Within MACE-MPA-0+D3(BJ) (machine-learned potential), Al₃Ga₅Te₃Se₅ [P3m1, no. 156] is found to have a lowest optical-branch frequency at the BZ center (negative for an imaginary mode) of 15.06 cm⁻¹. wurtzite magnesium telluride (uniaxially strained by -3% along [112̄0]) was studied in r2SCAN0, where its atomic volume equals 32.9 Å³/atom. Measurements on unstrained MgTe (P63mc) find a volume of 33.00 Å³/atom (diffraction). Within DFT-PBEsol, InK₂ [P6/mmm, no. 191] is found to have a C13 of 3.28 GPa, a C33 of 16.97 GPa, a C44 of 2.65 GPa, a ν_VRH of 0.312, a polycrystalline longitudinal sound velocity of 2.389 km/s and a speed of sound (shear waves, polycrystal) of 1.250 km/s. Within DFT-PBEsol, SnAg₂Mg [P4/mmm, no. 123] is found to have an atomic volume of 18.9 Å³/atom. Within DFT (LDA), Bi₂La [P4/nmm, no. 129] is found to have a DOS near EF (about ±0.2 eV) of 0.823 states/eV per atom. thiourea phase V (thiocarbamide) (at 1.5 gigapascals) was studied in DD-RSH-CAM, where its computed E_gap equals 5.92 eV. Hf6MnAsP [P-6] (no spin) was studied in DFT-r2SCAN (remark: doubtful: it includes the strain energy of another functional's geometry), where its energy referenced to the solution from a ferromagnetic initial guess equals 216.0 meV per Mn atom. Zn₃Hg₃SeTe₅ [P3m1, no. 156] was studied in DFT-r2SCAN, where its enthalpy of formation equals -0.37 eV/atom. VNbAl₂O₈ [Pmma, no. 51] (under biaxial strain of +2.4% in the (001) plane) was studied in PET-MAD-S 1.6 (machine-learned potential), where its atomic volume equals 11.6 Å³/atom. SrMnIrAs2 [F222] was studied in MS-B86bl (remark: doubtful: it includes the strain energy of another functional's geometry), where its enthalpy of formation equals -0.62 eV/atom. Within r2SCAN+rVV10, C5FeSe5 [C2/c] (+2% biaxial strain in the (100) plane, other dimensions held) is found to have a directionally averaged hole effective mass (harmonic mean) of 1.202 mₑ. ZrIn₃Bi₃Te₈ [R3̄m, no. 166] was studied in DFT-r2SCAN (remark: doubtful: the gap is so narrow that the bands may be inverted), where its electron effective mass equals 0.15 mₑ. C₁₀H₇Sb₃ [P1̄, no. 2] was studied in DFT (LDA), where its computed smallest valence-to-conduction band gap at the same k-point equals 0.733 eV. Within DFT-PBEsol, CoPtMnGe [F4̄3m, no. 216] is found to have a lowest optical-branch frequency at the BZ center (negative for an imaginary mode) of 126.9 cm⁻¹. Within revTPSS, AgSrAs [P6̄m2, no. 187] is found to have a DOS near EF (about ±0.2 eV) of 0.194 states/eV per atom and an average vF of 3.695 10⁵ m/s. wurtzite-stannite SnHgAg₂Se₄ was studied in DFT-r2SCAN, where its unit-cell edge length a equals 8.474 angstrom, its b-axis lattice constant equals 7.499 angstrom, its c-axis length equals 7.103 angstrom, its crystal density equals 6.261 g/cm^3, its mean nearest-neighbor separation equals 2.589 angstrom and its shortest Ag nearest-neighbour distance equals 2.625 angstrom. Measurements on it find a = 8.461, b = 7.34, c = 6.99 Å (diffraction, on the paper's own axes) and a density of 6.523 g/cm³ (orthorhombic, calculated from X-ray data). Within DFT-PBEsol, CoIrZr₂ [R3̄m, no. 166] (+2.25% [110]/[001] shear strain) is found to have a net spin moment of 0.00 μB/atom. Within DFT-PBEsol, Ir3Pd2Cu [P-3m1] (at 3 GPa) is found to have a computed E_gap of 0.00 eV. Within TASK, VLi₃Te₄ [P4̄3m, no. 215] is found to have an electron effective mass of 2.15 mₑ. InSbS₂ [P4/mmm, no. 123] was studied in DFT-PBEsol (remark: doubtful), where its ν_VRH equals 0.376, its speed of sound (shear waves, polycrystal) equals 1.812 km/s and its θD from the mean sound velocity equals 215.4 K. Ti (titanium) [R3̄m, no. 166] was studied in AM05, where its computed E_gap equals 0.00 eV. In the lab, Ti (P63/mmc) shows a band gap of 0 eV (a metal, no gap). GaPtTiLi [F4̄3m, no. 216] was studied in MACE-MPA-0 (machine-learned potential), where its polycrystalline shear modulus in the Voigt-Reuss-Hill approximation equals 66.36 GPa, its aggregate Young's modulus Y (VRH) equals 173.4 GPa, its C11 equals 194.1 GPa, its C12 equals 127.1 GPa, its C44 equals 104.6 GPa and its ν_VRH equals 0.307. Within vdW-DF3-opt2, Al₃Ru [P6₃/mmc, no. 194] (under biaxial strain of -1% in the (112̄0) plane) is found to have a DOS near EF (about ±0.2 eV) of 0.264 states/eV per atom. Within rev-vdW-DF2, W₂TaS₄Se₂ [Cm, no. 8] is found to have an enthalpy of formation of -0.90 eV/atom. Ru₂ScKO₆ [P4/mmm, no. 123] (at 12 gigapascals) was studied in DFT-r2SCAN, where its DOS near EF (about ±0.2 eV) equals 0.498 states/eV per atom. Within DFT-PBEsol, Mn3B4 [Immm] (-2.4% biaxial strain in the (100) plane, other dimensions held) is found to have a net spin moment of 0.56 μB/atom. A15 Mo3Si [Pm-3n] (+3% biaxial strain in the (001) plane, other dimensions held) was studied in DFT-r2SCAN, where its mean nearest-neighbor separation equals 2.554 angstrom, its shortest Si nearest-neighbour distance equals 2.748 angstrom and its maximum first-shell bond length around silicon equals 2.817 angstrom. Be₅Hg₃S₇Se [P3m1, no. 156] was studied in DFT-r2SCAN, where its atomic volume equals 18.7 Å³/atom. Sc₂YSb₃ [I4/mmm, no. 139] was studied in DFT-HSE06 (remark: doubtful: it includes the strain energy of another functional's geometry), where its enthalpy of formation equals -1.19 eV/atom. SrSn2Se3 [Immm] (+1.2% uniaxial strain along [010]) was studied in DFT-HSE06, where its atomic volume equals 28.9 Å³/atom. Within DFT-r2SCAN, AlBaO₃ [Pm3̄m, no. 221] is found to have an enthalpy of formation of -2.78 eV/atom. Within DFT-PBEsol, SiC (carborundum) [Pnnm, no. 58] is found to have an atomic volume of 10.9 Å³/atom. When SiC (27-layer polytype, R3m) is measured, the volume is 10.34 Å³/atom (diffraction).